Simulation summary

Within PET-OMAD-S (machine-learned potential), Cd3Zn3S5Se in P3m1 (remark: without LO-TO splitting) is found to have a highest zone-center phonon of 336 cm-1.
Ti2N2O in I4/mmm was studied in DFT-PBEsol (remark: doubtful), where its static dielectric constant equals 33.
Al4Se3S2 in C2/m was studied in DFT-HSE06, where its volume equals 20 Å³/atom.
ZnInGaHfN4 in Pm was studied in DFT-r2SCAN (remark: without LO-TO splitting), where its highest zone-center phonon equals 724 cm-1.
Mg4Zn4S7Se in P3m1 was studied in DFT (LDA), where its volume equals 21 Å³/atom.
Within N12, In3BN2P2 in Pm is found to have a formation energy of 0.1 eV/atom.
CaIrO3-type magnesium metagermanate (ε_[010] = +0.75%, uniaxial) was studied in DFT-HSE06, where its computed band gap equals 4.7 eV. Measurements on unstrained MgGeO3 (Pbca) find an optical gap of 5.68 eV (polycrystal, 295 K, diffuse reflectance).
Within PET-OMat-S (machine-learned potential), Ag4Si in I-42m is found to have an elastic constant C44 of 41.91 GPa and a Poisson's ratio (Hill average) of 0.364.